Compound & Space group & Method & Result & observed \\
\hline
Be3Mn4Si3O12S & P-43n & r2SCAN0 & stiffness matrix element C33 182 GPa; stiffness matrix element C44 57.7 GPa; stiffness matrix element C66 57.7 GPa & - \\
orthorhombic Ga2Sn2S5 & Pna2_1 & vdW-DF3-opt2 & V/N 23.4 Å^3/atom & volume = 23.33 Å³/atom (diffraction) \\
wolframite NiWO4 & - & r2SCAN+D4 & unit cell dimension a 4.570 angstrom; cell parameter along the b axis 5.647 angstrom; c 4.893 angstrom; unit cell parameter beta 89.77 deg & a = 4.6, b = 5.666, c = 4.912 Å (powder X-ray diffraction, on the paper's own axes) \\
half-Heusler TiNiSn & - & LAK & compressional wave velocity v_p 5.75 km/s; v_T 3.33 km/s; Debye temperature 420 K & Debye temperature = 417 K (calorimetric, low-temperature specific heat) \\